Calculations on BeCdGe₂P₄ in I4̄ with Boltzmann equation in r2SCAN yield an off-diagonal fraction κOD/κL at 300 K (BTE, r2SCAN) of 0.28 %, a κph anisotropy ratio (max/min, 300 K, r2SCAN-BTE) of 1.22, a minimum over directions of the lattice thermal conductivity κl at 300 K from r2SCAN Boltzmann transport of 17.59 W/m·K, an average phonon linewidth-to-frequency ratio at 300 K from the Boltzmann transport equation with r2SCAN of 0.47 % and an average lattice thermal conductivity at 300 K (r2SCAN) of 20.17 W/m·K.
With r²SCAN, we obtain for the (112) surface of RbMoSbO₆ in Ima2 a specific surface energy of 0.8 J/m2.
With r2SCAN+U, we obtain for SrCu₂(SeO₃)₂Cl₂ in P2₁ a bulk modulus B of 46 GPa.
Calculations on AlF₃ (aluminium fluoride) in P4/nmm with r²SCAN yield a rigidity modulus of 78 GPa and a Young's modulus of 191 GPa.
With r²SCAN, we obtain for TiCoGa in P6̄2m a rigidity modulus of 76 GPa and a Young's modulus of 196 GPa.
Calculations on the (101̄1) surface of Ti₃Co₄Zn in R3̄m with r²SCAN yield a specific surface energy of 2.6 J/m2.
With r²SCAN, we obtain for TlMnF3 in Pm-3m an average volume per atom of 15 A^3/atom.
With Boltzmann equation in the hybrid HSE06, we obtain for Cu₂CdO₄ in I4₁/a a coherence (tunnelling) conductivity normalised to total κL at 300 K (HSE06 + BTE) of 5.45 %, a ratio of maximum to minimum directional lattice thermal conductivity at 300 K from the Boltzmann transport equation with HSE06 of 1.48, a HSE06 Boltzmann-transport lattice thermal conductivity κl along the poorest-conducting direction at 300 K of 6.08 W/m·K, a mean relative phonon linewidth at 300 K (BTE, HSE06) of 1.58 % and a κl,avg (HSE06, T = 300 K) of 7 W/m·K.
Calculations on Hg2Sn2Sb3As in C2 with r2SCAN+rVV10 yield a ρ of 6.85 g/cm^3, an E_compound − E_competing phases of 55 meV/atom, an E_coh per atom of 2.46 eV atom⁻¹ and a N(EF) of 0.02 per eV per atom.
With isotropic Eliashberg theory in r2SCAN, we obtain for BaNb₅O₈ in P4/m a r2SCAN superconducting transition temperature from isotropic Eliashberg theory including any spin-orbit correction of 0.3 K.
With r²SCAN, we obtain for V₂AlB₆ in P6/mmm an E_form of -0.5 eV atom⁻¹.
Calculations on the (011̄8) surface of BiAsTeSe₂ in R3m with r2SCAN+rVV10 yield a specific surface energy of 0.4 J/m2.
Calculations on the (111) surface of BaAu2Sn2 in P4/nmm with r²SCAN yield a specific surface energy of 0.7 J/m2.
Calculations on chalcopyrite AGSe in I4̄2d (temperature: 900, bands: hse06, doping: 19) with Boltzmann transport with scattering in proportion to the density of states (r2SCAN's bands fitted to HSE06's, with spin-orbit coupling) yield a S (ne = 10¹⁹ cm⁻³, T = 900 K, τ⁻¹ ∝ DOS) of -129 uV/K and a Seebeck coefficient α at nh = 10¹⁹ cm⁻³ and T = 900 K with relaxation time τ ∝ 1/DOS of 358 uV/K.
With HSE, we obtain for CdIn₂S₄ (cadmium indium sulfide) in Fd3̄m a calculated smallest valence-to-conduction band separation at the same k-point of 2.43 eV. Experiment gives CdIn2S4 (Fd-3m) a smallest direct gap of 2.5 eV (300 K, reflectivity).
Calculations on LaIr5 in P6/mmm with optB86b-vdW yield an average volume per atom of 18 A^3/atom. Experimentally, it has a volume of 17.63 Å³/atom (diffraction).